Calculated properties

Calculations on Ca5OTe4 (I4/mmm) with PBE+D3 yield a mean electron effective mass of 0.32 m_e.
With r²SCAN, we obtain for ordered In1.5Ga0.5S3 (R3) (+3% biaxial strain in the (0001) plane, other dimensions held) a mean electron effective mass of 0.07 m_e.
With GGA-PBEsol, we obtain for NbScBa2O6 (P4/mmm) (remark: doubtful) a mean electron effective mass of 0.43 m_e.
With mBJ+SOC, we obtain for YbNaS2 (R-3m) a mean electron effective mass of 0.60 m_e.
Calculations on TiSiC2 (P3m1) (+3% biaxial strain in the (0001) plane) with optB88-vdW yield a mean electron effective mass of 0.83 m_e.
Calculations on InBN2 (R3m) (at 2.5 GPa) with r²SCAN yield a mean electron effective mass of 0.20 m_e.
With rev-vdW-DF2, we obtain for Sc2Ge2Te5 (P-3m1) a mean electron effective mass of 0.50 m_e.
With WC, we obtain for Li8TiO6 (R-3) (at 9 GPa) (remark: doubtful) a mean electron effective mass of 3.53 m_e.
Calculations on CdPbSSe (R3m) with r2SCAN+D3(BJ) yield a mean electron effective mass of 0.22 m_e.
With GFN1-xTB (tight binding), we obtain for open-framework Si (Si24) (Cmcm) a mean electron effective mass of 0.41 m_e. Experimentally, Si (phase not stated) has an electron mass of 0.19 m_e (lowest value of the anisotropic mass).
With vdW-DF-cx, we obtain for alpha-Ga2O3 (R-3c) (-1.2% uniaxial strain along [11-20]) a mean electron effective mass of 0.23 m_e. Experiment gives Ga2O3 (alpha (corundum, rhombohedral), R-3c) an electron mass of 0.316 m_e (film, along c, infrared ellipsometry).
With GGA-PBEsol, we obtain for Ta2CaLi2O7 (I4/mmm) (on the lattice of Li2SrTa2O7) a mean electron effective mass of 0.42 m_e.
With r²SCAN, we obtain for SnGeSeTe (R3m) (+2.25% shear strain between [0001] and [1-100]) a mean electron effective mass of 0.18 m_e.
With GGA-PBE, we obtain for Al2GaN3 (Pm) (-0.5% uniaxial strain along [010]) a mean electron effective mass of 0.26 m_e.
Calculations on Cd3SeTe2 (Imm2) (-0.75% biaxial strain in the (010) plane) with WC yield a mean electron effective mass of 0.05 m_e.
Calculations on BiAg2S3 (P21/c) with GGA-PBEsol (remark: doubtful) yield a mean electron effective mass of 0.95 m_e.
With GLLB-SC, we obtain for Ti2ZrBa3O9 (Pmm2) (+3.6% biaxial strain in the (001) plane) a mean electron effective mass of 1.25 m_e.
With r2SCAN+D3(BJ)-ATM, we obtain for In2GeSiO7 (Cm) a mean electron effective mass of 0.32 m_e.
Calculations on Ca2OF2 (Cmmm) with GLLB-SC yield a mean electron effective mass of 0.66 m_e.
With GGA-PBEsol, we obtain for a two-dimensional structure of ordered SnSe0.25S1.75 a mean electron effective mass of 0.36 m_e.
With GGA-PBEsol, we obtain for AlScLa2O6 (I4/m) (+1% biaxial strain in the (001) plane) a mean electron effective mass of 0.69 m_e.
With GGA-PBEsol, we obtain for a two-dimensional structure of PbO (on the lattice of SnO) (remark: doubtful: it relaxed to a cell whose proportions differ from the given one's by over 8%) a mean electron effective mass of 0.33 m_e.
Calculations on NbTaO5 (P21/m) with GGA-PBE (remark: doubtful) yield a mean electron effective mass of 0.43 m_e.
Calculations on ordered Ga0.4Al0.6Sb (Cm) (-4.5% biaxial strain in the (001) plane) with GLLB-SC yield a mean electron effective mass of 0.16 m_e.
Calculations on Zn6CdCaS8 (P-42m) with LDA yield a mean electron effective mass of 0.17 m_e.
Calculations on In3Ru (P42/mnm) (+3% uniaxial strain along [001]) with GGA-PBEsol (remark: doubtful: the gap is so narrow that the bands may be inverted) yield a mean electron effective mass of 0.67 m_e.
With PW91, we obtain for ZnMg3S3Se (Pmm2) (-3% biaxial strain in the (001) plane) a mean electron effective mass of 0.23 m_e.
Calculations on InNaCl4 (R-3m) (at 4.5 GPa) with PBE+D3(BJ) yield a mean electron effective mass of 0.47 m_e.
With optB88-vdW, we obtain for CaHfTa2O8 (P2) (-0.8% uniaxial strain along [001]) (remark: doubtful) a mean electron effective mass of 1.52 m_e.
Calculations on LaY2ScO6 (P3m1) with LAK yield a mean electron effective mass of 1.29 m_e.
Calculations on NbLuO4 (P-4m2) with r2SCAN+D3(BJ)-ATM (remark: doubtful) yield a mean electron effective mass of 0.67 m_e.
With GLLB-SC, we obtain for YTlS2 (R-3m) a mean electron effective mass of 0.96 m_e.